With WC, we obtain for TiNi$_{2}$Si$_{2}$ [P4/nmm] a calculated energy band gap of 0.00 eV. With DFT (LDA), we obtain for a (110) slab of Zr$_{2}$TaFe [P4mm] (4.4 Å slab) a calculated energy band gap of 0.00 eV. Calculations on Ta$_{8}$Nb [I4/mmm] with DFT-HSE06 yield a calculated energy band gap of 0.00 eV. Calculations on a (100) slab of TiCo$_{4}$Ge$_{6}$ [I$\bar{4}$2m] (9.1 Å slab) with DFT-HSE06 yield a calculated energy band gap of 0.00 eV. Calculations on the (110) surface of CaYIr [F-43m] (21.4 Å film) with r²SCAN+D3(BJ)-ATM+SOC yield a calculated energy band gap of 0.00 eV. Calculations on LaScZnIn [P4$_{2}$/mmc] with DFT-HSE06 yield a calculated energy band gap of 0.00 eV. Calculations on Ba2PbF6 [Immm] with DFT-HSE06 yield a calculated energy band gap of 6.33 eV. With DFT-HSE06, we obtain for a (110) slab of Nb$_{5}$V [C2/m] (9.2 Å slab) a calculated energy band gap of 0.00 eV. With optPBE-vdW, we obtain for a (100) slab of sodium chromate [I$\bar{4}$2m] (5.5 Å slab) a calculated energy band gap of 3.15 eV. With HSEsol, we obtain for Y$_{2}$PtAg [P4/mmm] a calculated energy band gap of 0.00 eV. With HISS+SOC, we obtain for a (11$\bar{2}$0) slab of Ga$_{3}$Al$_{2}$PSb$_{4}$ [R3m] (6.4 Å slab) a calculated energy band gap of 0.75 eV. With DFT (LDA), we obtain for Sr3Al2Ge4 [C2/m] a calculated energy band gap of 0.00 eV. With HSE12s, we obtain for a (010) slab of copper germanium sulfide [Fdd2] (11.2 Å slab) a calculated energy band gap of 1.70 eV. Experimentally, bulk Cu2GeS3 (Cc) has a band gap of 1.65 eV (powder, 295 K, quantum-efficiency edge). With HSE12s, we obtain for a (100) slab of BaPdGeSi₂ [No. 107] (4.4 Å film) a calculated energy band gap of 0.00 eV. With r²SCAN+SOC, we obtain for the (100) surface of ZrCu2Si2 [I4/mmm] (9.3 Å film) a calculated energy band gap of 0.00 eV. With DFT (LDA), we obtain for Hf3Pb [Pm-3m] a calculated energy band gap of 0.00 eV. Calculations on a sheet of BSe [Fmm2] (1 layer) with v2-sregTM yield a calculated energy band gap of 2.82 eV. Calculations on a film with its surfaces parallel to the (11$\bar{2}$0) planes of BaCdOS (about 8 Å thick, orientation given in the ordered crystal's axes, with calcium in place of the outermost barium) with DFT-PBEsol yield a calculated energy band gap of 2.15 eV. Calculations on Nb$_{3}$V$_{2}$W$_{3}$ [Cmmm] with rVV10 yield a calculated energy band gap of 0.00 eV. With DFT-HSE06, we obtain for Zr$_{2}$Ga [P6$_{3}$/mmc] a calculated energy band gap of 0.00 eV. As measured, Zr2Ga (C16, I4/mcm) has a band gap of 0 eV (a metal, no gap). Calculations on a (110) slab of rutile vanadium dioxide [P4$_{2}$/mnm] (6.4 Å slab) with DFT-HSE06 (remark: doubtful) yield a calculated energy band gap of 1.90 eV. Experimentally, bulk VO2 (phase not stated) has an optical gap of 0.6 eV (threshold of d-d transitions, semiconducting phase, optical absorption). With WC, we obtain for a (010) slab of ordered Zr$_{0.5}$Ti$_{0.5}$Si$_{2}$ [P$\bar{1}$] (10.0 Å slab) a calculated energy band gap of 0.00 eV. With LDA (VWN), we obtain for TaCrP [P$\bar{6}$2m] a calculated energy band gap of 0.00 eV. Calculations on a freestanding sheet of InGa$_{5}$Te$_{4}$S$_{2}$ [Cm] (1 layer thick) with r²SCAN+D3(BJ) yield a calculated energy band gap of 1.85 eV.